| Compound | Space group | System | Functional | Remark | Result | measured |
|---|---|---|---|---|---|---|
| WNi2 | P6/mmm | (10-10) surface, 7.0 Å film | WC | - | average DOS within approximately ±0.2 eV of the Fermi level 1.010 states/eV per atom | - |
| LaCu<sub>2</sub>SnSb | - | thin film exposing the (110) face, ~9 Å thick ({100} of the parent tetragonal lattice), outermost Cu replaced by Ag | optPBE-vdW | doubtful | average DOS within approximately ±0.2 eV of the Fermi level 0.434 states/eV per atom | - |
| Zr<sub>4</sub>NiGe | No. 97 | (1 0 0) surface, t<sub>film</sub> = 6.5 Å | HSEsol | - | average DOS within approximately ±0.2 eV of the Fermi level 0.643 states/eV per atom | - |
| CoPtCu<sub>2</sub> | No. 99 | (1 1 0) surface, t<sub>film</sub> = 3.8 Å | PBEsol+SOC | - | average DOS within approximately ±0.2 eV of the Fermi level 0.996 states/eV per atom; largest atomic spin magnetic moment 1.897 μ_B; magnitude of the largest atomic orbital magnetic moment 0.084 μ_B | - |
| Zr<sub>2</sub>PdGe<sub>2</sub> | No. 127 | (1 0 0) surface, t<sub>film</sub> = 6.6 Å | GGA-PBEsol | doubtful: the average over energy may be far from the value at the Fermi level itself, and can even change the other way | average DOS within approximately ±0.2 eV of the Fermi level 0.601 states/eV per atom | - |
| Au4Ag3Sn2 | C2/m | (100) surface, 8.7 Å film | GGA-PBEsol | doubtful: the cells may differ in a second way, such as a distortion that only some of them made, so their differences needn't come from the stated change | average DOS within approximately ±0.2 eV of the Fermi level 0.282 states/eV per atom | - |
| Pt<sub>2</sub>AuZn<sub>3</sub> | No. 123 | (1 1 0) surface, t<sub>film</sub> = 8.0 Å | GGA-PBEsol | doubtful | average DOS within approximately ±0.2 eV of the Fermi level 0.351 states/eV per atom | - |
| Ti<sub>3</sub>Cu<sub>2</sub>Ga | No. 123 | (1 0 1) surface, t<sub>film</sub> = 10.8 Å | HSE06 | - | average DOS within approximately ±0.2 eV of the Fermi level 0.712 states/eV per atom | - |
| ordered InTe<sub>0.5</sub>Se<sub>0.5</sub> | No. 166 | (11-20) surface, t<sub>film</sub> = 8.5 Å | GGA-PBEsol | - | average DOS within approximately ±0.2 eV of the Fermi level 0.265 states/eV per atom | - |
| MoPt<sub>4</sub> | No. 87 | (1 0 0) surface, t<sub>film</sub> = 12.4 Å | r2SCAN+SOC | - | average DOS within approximately ±0.2 eV of the Fermi level 0.774 states/eV per atom | - |
| Sc<sub>3</sub>PdGa<sub>2</sub> | No. 123 | (1 0 1) surface, t<sub>film</sub> = 9.4 Å | HSE06 | - | average DOS within approximately ±0.2 eV of the Fermi level 0.486 states/eV per atom | - |
| NbPtGe | No. 62 | (0 1 0) surface, t<sub>film</sub> = 3.9 Å | GGA-PBEsol | - | average DOS within approximately ±0.2 eV of the Fermi level 0.802 states/eV per atom | - |
| CeRuSn | No. 12 | - | r2SCAN+rVV10 | - | average DOS within approximately ±0.2 eV of the Fermi level 0.873 states/eV per atom | - |
| Ru2Si | C2/m | (001) surface, 21.7 Å film | WC | - | average DOS within approximately ±0.2 eV of the Fermi level 0.706 states/eV per atom | - |
| MgLaCu<sub>2</sub> | - | thin film exposing the (10-10) face, thickness ≈ 8 Å, Au substituted for the outermost Cu | LDA | - | average DOS within approximately ±0.2 eV of the Fermi level 0.643 states/eV per atom | - |
| Ca<sub>3</sub>Sc<sub>2</sub>HfAs<sub>6</sub> | No. 12 | (0 1 0) surface, t<sub>film</sub> = 5.9 Å | GGA-PBEsol | - | average DOS within approximately ±0.2 eV of the Fermi level 0.535 states/eV per atom | - |
| W<sub>2</sub>Cr | No. 139 | (1 0 0) surface, t<sub>film</sub> = 7.6 Å | r²SCAN | - | average DOS within approximately ±0.2 eV of the Fermi level 0.723 states/eV per atom; DOS spin polarization near E<sub>F</sub> 18.84 %; largest atomic spin magnetic moment 3.389 μ_B | - |
| ZrRuNiIn | No. 216 | (1 1 0) surface, t<sub>film</sub> = 9.0 Å | r²SCAN | - | average DOS within approximately ±0.2 eV of the Fermi level 0.570 states/eV per atom | - |
| full-Heusler TiCo<sub>2</sub>Si | - | - | PBEsol+SOC | - | average DOS within approximately ±0.2 eV of the Fermi level 0.469 states/eV per atom; largest atomic spin magnetic moment 0.975 μ_B; magnitude of the largest atomic orbital magnetic moment 0.026 μ_B | - |
| HfTaC<sub>2</sub> | No. 129 | - | GGA-PBEsol | - | average DOS within approximately ±0.2 eV of the Fermi level 0.267 states/eV per atom; G<sub>H</sub> 216.9 GPa; isotropic Young's modulus in the Voigt–Reuss–Hill (VRH) scheme 522.6 GPa; elastic constant C<sub>11</sub> 563.9 GPa; elastic constant C<sub>12</sub> 202.3 GPa; elastic constant C<sub>13</sub> 112.1 GPa | HfTaC2 (alloy, Fm-3m): Young's modulus = 559.3 GPa |
| Sc<sub>2</sub>O | No. 141 | (1 1 0) surface, t<sub>film</sub> = 10.8 Å | HSE12s | - | average DOS within approximately ±0.2 eV of the Fermi level 0.474 states/eV per atom | - |
| HfCo<sub>4</sub>Ge<sub>6</sub> | No. 121 | (0 0 1) surface, t<sub>film</sub> = 4.3 Å | r²SCAN | - | average DOS within approximately ±0.2 eV of the Fermi level 0.566 states/eV per atom | - |
| Sc<sub>5</sub>Au<sub>4</sub>In | No. 123 | - | r2SCAN+SOC | - | average DOS within approximately ±0.2 eV of the Fermi level 0.658 states/eV per atom | - |
| fcc ruthenium monohydride | - | (1 1 0) surface, t<sub>film</sub> = 9.8 Å | BLYP | - | average DOS within approximately ±0.2 eV of the Fermi level 0.791 states/eV per atom | - |